crystal & space group & case & expt. & functional & vL (polycrystal) [km/s] & speed of sound (shear waves, polycrystal) [km/s] & Debye temperature from elastic constants [K] \\
\hline
galena (lead sulfide) & Fm-3m, no. 225 & at 3 GPa & PbS (Fm-3m) at ambient pressure: longitudinal speed of sound 3.649 km/s (295 K, Voigt-Reuss-Hill average of measured elastic constants); PbS (NaCl type, Fm-3m) at ambient pressure: transverse speed of sound 1910 m/s; PbS (cubic, Fm-3m) at ambient pressure: Debye temperature 227 K (single crystal) & PET-OMAD-S (machine-learned potential) & 3.545 & 1.829 & 210.0 \\
Au2Bi & Fd-3m & at 2 GPa & Au2Bi (cubic Laves phase, Fd-3m) at ambient pressure: Debye temperature 153 K (single crystal, calorimetric, low-temperature heat capacity) & PET-OMAD-S (machine-learned potential) & 3.212 & 1.316 & 162.0 \\
NaZn3 & Pm-3m, no. 221 & - & - & PBE+D3(BJ) & 3.605 & 1.867 & 242.9 \\
aluminum arsenide (AlAs) & - & (110)-plane biaxial strain: -0.75% & unstrained AlAs (F-43m): longitudinal speed of sound 5.7 km/s (approximate, derived from GaAs/AlAs superlattice line frequencies with elastic model, along growth axis, Raman folded acoustic phonons), Debye temperature 416 K (single crystal) & DFT-PBEsol & 5.864 & 3.260 & 381.9 \\
O8P2ScY & I-4m2, no. 119 & - & - & DFT-PBE & 7.627 & 4.124 & 605.8 \\
rock-salt scandium monosulfide & - & at 2.5 GPa & - & PET-OMAD-S (machine-learned potential) & 7.140 & 3.991 & 518.2 \\
L12 AuCu3 & - & - & Debye temperature 285 K (calorimetric, ordered) & PET-OMAD-S (machine-learned potential) & 4.138 & 1.961 & 281.0 \\
FHK2 & P4/mmm, no. 123 & - & - & DFT-PBEsol & 4.576 & 2.678 & 327.7 \\
ordered Cs0.25K0.75H & Pm-3m, no. 221 & - & - & DFT (LDA) & 3.599 & 2.136 & 248.0 \\
rock-salt silver chloride & - & - & longitudinal speed of sound 3.114 km/s (rock salt, 295 K, Hill average of single-crystal elastic constants, ultrasonic pulse), transverse speed of sound 1.194 km/s (rock salt, 295 K, Hill average of single-crystal elastic constants, ultrasonic pulse), Debye temperature 183 K & DFT-PBE & 3.151 & 1.152 & 139.4 \\
HfAlB4 & Pmmm & - & - & DFT-PBEsol & 7.566 & 4.448 & 703.0 \\
Sn3SiO8 & Immm & - & - & DFT-PBEsol & 7.127 & 3.756 & 560.8 \\